First-principles data

Crystal	Symmetry	Case	Method	Remark	Mean atomic volume [Å^3/atom]	observed
IrCo2Ni	Pmmm	-	GGA-PBE	not the ground state	11.9	-
Na3As-type sodium antimonide	-	under biaxial strain of +1.5% in the (0001) plane	r²SCAN	-	29.9	unstrained Na3Sb (P63/mmc): volume = 29.48 Å³/atom (diffraction)
MnFe2Ni9	Cmmm	-1% biaxial strain in the (001) plane	PET-OMat-S (machine-learned potential)	-	11.0	-
hcp scandium	P63/mmc	-	GGA-PBEsol	-	23.6	volume = 25.00 Å³/atom (diffraction)
MgZn2O3	Cmc21	under biaxial strain of -2% in the (010) plane	GGA-PBE	-	12.1	-
sphalerite (zinc sulfide)	-	-	r²SCAN	-	19.6	volume = 19.09 Å³/atom (diffraction)
GeSiN2O	Cm	-1.5% biaxial strain in the (100) plane	r²SCAN	-	12.6	-
MgGa2PbO6	R-3	at 3 GPa	r²SCAN	-	11.5	-